{"compound": "Li2O", "space_group": "P42/mnm", "system": "-3.6% biaxial strain in the (110) plane, other dimensions held", "experiment": "unstrained Li2O (antifluorite, Fm-3m): highest zone-centre phonon = 520 cm⁻¹ (powder, Raman spectroscopy)", "method": "r²SCAN", "remark": "without LO-TO splitting", "highest phonon wavenumber at q = 0 (without LO–TO splitting) [cm⁻¹]": 782}
{"compound": "AuZn2AlTe4", "space_group": "I-42m", "method": "optPBE-vdW", "remark": "without LO-TO splitting", "highest phonon wavenumber at q = 0 (without LO–TO splitting) [cm⁻¹]": 295}